LiAg3Ir2O6 (C2/m): theory against experiment

Highest zone-center phonon (calculated without LO-TO splitting). Calculations give 618 cm⁻¹ with DFT-r2SCAN. Experiment gives 701.3 cm⁻¹ (powder, Raman).

Volume. Calculations give 13.1 Å³/atom with MACE-MPA-0 (machine-learned potential), 12.66 Å³/atom with DFT-r2SCAN and 13.05 Å³/atom with DFT-PBE. Measurements give 12.60 Å³/atom (298 K, diffraction).